Computed values

When BSiPN4 in R3 (+3% biaxial strain in the (10-10) plane) is calculated with PET-MAD-S 1.6+D3(BJ) (machine-learned potential), the energy relative to the unstrained cell is 29.27 meV/atom and the mean in-plane stress, positive in tension is 12.87 GPa. We ran r2SCAN meta-GGA on scheelite-type yttrium orthovanadate (remark: without LO-TO splitting) and found that its top optical phonon is 848 cm-1. When YVO4 (I41/a) is measured, the highest zone-centre phonon is 829 cm⁻¹ (Raman). We ran rSCAN on MgMoRu2 in No. 123 and found that its density of states within about 0.2 eV of the Fermi level is 0.511 states/eV per atom and its mean Fermi velocity is 3.798 10⁵ m/s. We ran DFT (PBEsol) on stannite-type Cu2CdSiTe4 (remark: without LO-TO splitting) and found that its top optical phonon is 349 cm-1.